DFT results

compound, space group, system, functional, remark, result, observed
cesium hexafluorouranate(V), "R-3, no. 148", -, hybrid DFT (HSE06), -, formation energy -3.72 eV atom⁻¹, "formation enthalpy = -2739 kJ/mol (298.15 K, solution calorimetry)"
Mg2SiO4, C2/m, -, MACE-MPA-0+D3(BJ) (machine-learned potential), -, atomic volume 9.2 Å3/atom, "Mg2SiO4 (Pnma): volume = 10.34 Å³/atom (296 K, diffraction)"
IrPtNi3Al5, "P4mm, no. 99", -1.2% isotropic strain within the (001) plane, hybrid DFT (HSE06), -, calculated E_gap 0.00 eV, -
Cu2GaAlS4, "Fmm2, no. 42", -, hybrid DFT (HSE06), -, calculated E_gap 2.23 eV, -
NdGa2Sb, "P4/mmm, no. 123", -, DFT (r2SCAN), -, atomic volume 23.0 Å3/atom, -
Ga7PAs4Sb2, R3m, -, DFT (r2SCAN), -, B_0 66 GPa, -
CaSiF6, R-3, +2% uniaxial strain along [0001], DFT (PBEsol), -, calculated E_gap 7.66 eV, -
In5Ga3As8, "C2/m, no. 12", -, MACE-MPA-0 (machine-learned potential), -, shear modulus (VRH average) 29.12 GPa; VRH Young's modulus 76.34 GPa; ν_H 0.311; aggregate compressional wave velocity V_P 4.008 km s⁻¹; transverse sound velocity v_t of the polycrystalline aggregate 2.099 km s⁻¹; θ_D from elastic constants 250.6 K, -
zinc-blende indium(III) antimonide, "F-43m, no. 216", -, DFT (PBEsol), -, atomic volume 34.3 Å3/atom, volume = 33.98 Å³/atom (diffraction)
ScGaNb2O8, "P-1, no. 2", +1.5% isotropic strain within the (010) plane, DFT (PBEsol), doubtful, hole conductivity effective mass (directional harmonic mean) 2.210 m0, -
Ti4CoAu, "P4/mmm, no. 123", -, MACE-MPA-0 (machine-learned potential), -, formation energy -0.33 eV atom⁻¹, -
NiSi2P3, Cm, Imm2 order, DFT (r2SCAN), -, atomic volume 17.1 Å3/atom, -
ZrPt2In5, "I4/mmm, no. 139", -, DFT (r2SCAN), -, "near-Fermi-level density of states (DOS, window half-width ≈ 0.2 eV) 0.238 states/eV per atom", -
CaRuO4, I41/amd, -2% biaxial strain in the (001) plane, DFT (PBEsol), -, atomic volume 14.2 Å3/atom, -
In3AlP2Sb2, P3m1, on the lattice of In3AlAs2Sb2, r²SCAN0, -, calculated E_g (direct) 0.701 eV, -
TiPt2S5Se, "Cm, no. 8", under uniaxial strain of +0.75% in the [100] direction, DFT-LDA, -, calculated E_gap 0.55 eV, -
Sn3Te4, "R-3m, no. 166", +0.75% isotropic strain within the (0001) plane, r²SCAN+rVV10, -, calculated E_gap 0.00 eV, -
Ta2Mn3Al, Cmmm, -1.2% biaxial strain in the (001) plane, DFT (PBEsol), -, maximum distance from Al to its first-shell neighbors 3.061 Å; lattice strain perpendicular to the (001) planes 0.970 %, -
Co2Al2Pb, "P-3m1, no. 164", -, PET-OMat-S (machine-learned potential), -, lowest zone-center optical phonon frequency (negative if imaginary) 106.7 cm^-1, -
NpCo2Si2, "I4/mmm, no. 139", -, DFT-LDA, not the ground state, net magnetic moment μ 0.72 μ_B/atom, -
C6H4BCl3N2Se, "C2/m, no. 12", pressurized to 1.5 GPa, r²SCAN+D3(BJ), -, atomic volume 12.9 Å3/atom, "C6H4BCl3N2Se (C2/m) at ambient pressure: volume = 14.43 Å³/atom (296 K, diffraction)"
BaSr2Ti3O9, "P-3m1, no. 164", under uniaxial strain of +2.4% in the [11-20] direction, mBJ, doubtful: the result may have an error that comes from the set-up or the analysis, electron band mass 0.79 m0, -
NiPtCu3, "Imm2, no. 44", -, DFT (r2SCAN), -, formation energy -0.05 eV atom⁻¹, -
La2Sc3LuO9, "P3m1, no. 156", -, DFT (r2SCAN), -, atomic volume 13.1 Å3/atom, -
copper indium sulfide, "Aem2, no. 39", -, r²SCANh, -, calculated E_gap 0.36 eV, "CuInS2 (chalcopyrite, I-42d): band gap = 1.43 eV"
LiCrTe2, R-3m, -, hybrid DFT (HSE06), -, formation energy -0.63 eV atom⁻¹, -
titanium monosilicide, "Cmmm, no. 65", under uniaxial strain of +1% in the [001] direction, DFT (PBEsol), without LO-TO splitting, highest phonon wavenumber at q = 0 (without LO–TO splitting) 357 cm^-1, -
PuAl3, "R-3m, no. 166", -, HISS, not the ground state, "near-Fermi-level density of states (DOS, window half-width ≈ 0.4 eV) 0.267 states/eV per atom; spin polarization near the Fermi level -10.70 %; largest atomic spin magnetic moment 4.779 μB", -
LaSiNbO6, "P-31c, no. 163", -, WC, -, electron band mass 1.33 m0, -
Li2CrBr5, "Cm, no. 8", -, vdW-DF-cx, -, largest atomic spin magnetic moment 3.027 μB, -
La4SnSe3, I4/mmm, -2.25% uniaxial strain along [110], AM05, -, "near-Fermi-level density of states (DOS, window half-width ≈ 0.2 eV) 0.451 states/eV per atom", -
TaNbN2, "P-3m1, no. 164", +1.5% isotropic strain within the (11-20) plane, optB88-vdW, doubtful, ⟨v_F⟩ 4.239 10⁵ m/s, -